{"compound": "orthorhombic Al₃BN₄", "space_group": "Cmc2₁, #36", "method": "PBE", "volume [Å³/atom]": 9.3}
{"compound": "Mn2Hf2Ti2Si5", "space_group": "Ibam", "method": "PBE", "volume [Å³/atom]": 14.9}
{"compound": "rhombohedral Cu₂NiTi₃S₈", "space_group": "R3̄m, #166", "system": "(0001) in-plane biaxial strain of -0.8%", "method": "PBE", "volume [Å³/atom]": 17.5}
{"compound": "orthorhombic ZrWSi₂", "space_group": "Pmmm, #47", "method": "LDA", "volume [Å³/atom]": 15.4}
{"compound": "rhombohedral Zr₄MoN₅", "space_group": "R3̄m, #166", "method": "MACE-MPA-0 (machine-learned potential)", "volume [Å³/atom]": 11.9}
{"compound": "tetragonal Pd₂Cu₃", "space_group": "P4/mmm, #123", "method": "EAM (force field)", "volume [Å³/atom]": 13.4}
{"compound": "orthorhombic ordered Ta₀.₅Nb₀.₅WCN", "space_group": "Pmm2, #25", "method": "PBEsol", "volume [Å³/atom]": 10.5}
{"compound": "monoclinic ordered Ta₀.₅Nb₀.₅N", "space_group": "C2/m, #12", "system": "(001) in-plane biaxial strain of +1.5%", "method": "MACE-MPA-0 (machine-learned potential)", "volume [Å³/atom]": 11.0}
{"compound": "filled skutterudite GdFe₄P₁₂", "method": "PBE+U", "volume [Å³/atom]": 13.9, "experiment": "volume = 13.93 Å³/atom (diffraction)"}
{"compound": "CuMnO2", "space_group": "P-1", "system": "-1.2% biaxial strain in the (100) plane", "method": "vdW-DF-cx", "volume [Å³/atom]": 11.0, "experiment": "unstrained CuMnO2 (C2/m): volume = 11.38 Å³/atom (diffraction)"}
{"compound": "cubic ordered Ba₀.₅Sr₀.₅Hf₀.₅Ti₀.₅O₃", "space_group": "F4̄3m, #216", "method": "r2SCAN", "volume [Å³/atom]": 13.2}
{"compound": "Cu6Hg3As4S12", "space_group": "R3", "system": "+1% uniaxial strain along [0001]", "method": "PBE", "volume [Å³/atom]": 21.4, "experiment": "unstrained Cu6Hg3As4S12 (R3): volume = 20.43 Å³/atom (diffraction)"}
{"compound": "cubic yttrium hexaboride", "space_group": "Pm3̄m, #221", "method": "PBEsol", "volume [Å³/atom]": 9.7}
{"compound": "cubic copper", "space_group": "Fm3̄m, #225", "system": "at a pressure of 5 GPa", "method": "PBE+D3(BJ)", "volume [Å³/atom]": 11.1, "experiment": "Cu (Fm-3m) at ambient pressure: volume = 11.81 Å³/atom (diffraction)"}
{"compound": "tetragonal Ba₃ZrTi₂O₉", "space_group": "P4mm, #99", "system": "uniaxial [100] strain of +2.4%", "method": "PET-OMat-S (machine-learned potential)", "volume [Å³/atom]": 14.1}
{"compound": "rhombohedral RuPt", "space_group": "R3̄m, #166", "system": "(0001) in-plane biaxial strain of +1%", "method": "TPSS", "volume [Å³/atom]": 14.6}
{"compound": "rhombohedral Hg₂PBr", "space_group": "R3m, #160", "system": "(0001) in-plane biaxial strain of -1.5%", "method": "LDA", "volume [Å³/atom]": 27.2}
{"compound": "tetragonal LiAlSn₂O₆", "space_group": "P4/mmm, #123", "method": "SevenNet-0 (machine-learned potential)", "volume [Å³/atom]": 12.9}
{"compound": "rhombohedral Ag₃CuCl₂Br₂", "space_group": "R3̄m, #166", "system": "at a pressure of 2 GPa", "method": "PET-OMAD-S (machine-learned potential)", "volume [Å³/atom]": 19.6}
{"compound": "orthorhombic Sc₃RuIr₂P₃", "space_group": "Amm2, #38", "system": "(010) in-plane biaxial strain of +1%", "method": "PET-OMAD-S (machine-learned potential)", "volume [Å³/atom]": 14.9}
{"compound": "FeNiTe2", "space_group": "P-3m1", "system": "-2.4% biaxial strain in the (11-20) plane", "method": "PBEsol", "volume [Å³/atom]": 16.7}
{"compound": "trigonal ordered In₀.₅Ga₀.₅As", "space_group": "P3m1, #156", "system": "(112̄0) in-plane biaxial strain of +0.75%", "method": "PET-MAD-S 1.6 (machine-learned potential)", "volume [Å³/atom]": 25.9}
{"compound": "TiCrCN", "space_group": "R3m", "method": "SevenNet-0 (machine-learned potential)", "remark": "not the ground state", "volume [Å³/atom]": 9.1}
{"compound": "rhombohedral potassium niobate", "system": "(0001) in-plane biaxial strain of -1%", "method": "SCAN", "volume [Å³/atom]": 12.8, "experiment": "unstrained KNbO3 (P4mm): volume = 12.98 Å³/atom (diffraction)"}
{"compound": "monoclinic HfNbVSi₆", "space_group": "P2, #3", "method": "SevenNet-l3i5 (machine-learned potential)", "volume [Å³/atom]": 14.6}
{"compound": "Nb2Cr2CN", "space_group": "P4mm", "system": "+3% uniaxial strain along [100]", "method": "PBE", "volume [Å³/atom]": 11.5}
{"compound": "Zr3PtS8", "space_group": "R-3m", "system": "-3% biaxial strain in the (11-20) plane", "method": "PBE", "volume [Å³/atom]": 21.8}
{"compound": "tetragonal LaInPb", "space_group": "I4₁md, #109", "method": "revPBE", "volume [Å³/atom]": 33.8}
{"compound": "orthorhombic ordered LiCl₀.₇₅Br₀.₂₅", "space_group": "Cmmm, #65", "system": "uniaxial [100] strain of -3%", "method": "vdW-DF2", "volume [Å³/atom]": 18.6}
{"compound": "monoclinic AgAuNi₄Sn₄", "space_group": "Pm, #6", "method": "LDA", "volume [Å³/atom]": 16.1}
{"compound": "tetragonal ordered BaZr₀.₅Ti₀.₅O₃", "space_group": "P4/mmm, #123", "system": "uniaxial [001] strain of -0.5%", "method": "MACE-MPA-0 (machine-learned potential)", "volume [Å³/atom]": 14.3}
{"compound": "hexagonal Ru₂B₃", "space_group": "P6₃/mmc, #194", "method": "r2SCAN", "volume [Å³/atom]": 9.4, "experiment": "volume = 9.36 Å³/atom (diffraction)"}